Measurements on ZrC (Fm-3m) find a volume of 12.98 Å³/atom (298 K, diffraction). We ran DFT-PBEsol on rock-salt ZrC (space group Fm-3m) and found that its atomic volume is 13 Å3/atom.

When TiSnS3Se (space group P3m1, #156) (-1.5% (0001) biaxial strain) is calculated with PBE+D3(BJ), the atomic volume is 21 Å3/atom.

When unstrained Cs2HgCl4 (Pnma) is measured, the volume is 35.38 Å³/atom (diffraction). We ran PET-OMat-S (machine-learned potential) on Cs2HgCl4 (space group P21) (+1.6% biaxial strain in the (010) plane) and found that its atomic volume is 41 Å3/atom.

When Pt5PdGe2Si (space group Amm2, #38) (under 6 GPa) is calculated with DFT-PBEsol, the atomic volume is 14 Å3/atom.

When NaLaHf2O6 (space group P4/mmm, #123) (under 12 GPa) is calculated with r²SCAN+SOC, the atomic volume is 13 Å3/atom.

When PtInAl (space group F-43m) (+3.6% biaxial strain in the (001) plane) is calculated with DFT-PBEsol, the atomic volume is 20 Å3/atom.

We ran SevenNet-l3i5 (machine-learned potential) on Zr2CoCu (space group Pm, #6) (under uniaxial strain of -1.5% in the [001] direction) and found that its atomic volume is 17 Å3/atom.

In the lab, MgSiO3 (Pbca) shows a volume of 10.42 Å³/atom (diffraction). We ran PET-OMAD-S (machine-learned potential) on high-temperature clinoenstatite (MgSiO3) (space group C2/c, #15) and found that its atomic volume is 11 Å3/atom.

In experiments on SiC (P63mc), the volume is 10.36 Å³/atom (6-layer polytype, diffraction). When 6H-SiC (space group P63mc) (started as P63mc) is calculated with PBE+D3, the atomic volume is 10 Å3/atom.

When ordered Ir2Ge0.5Si0.5 (space group R-3m, #166) is calculated with DFT-PBE, the atomic volume is 16 Å3/atom.

In the lab, GaP (F-43m) shows a volume of 20.24 Å³/atom (diffraction). When wurtzite GaP (space group P63mc) is calculated with PET-MAD-S 1.6 (machine-learned potential), the atomic volume is 20 Å3/atom.

When NbAl3 (space group I4/mmm) is calculated with revTPSS, the atomic volume is 16 Å3/atom.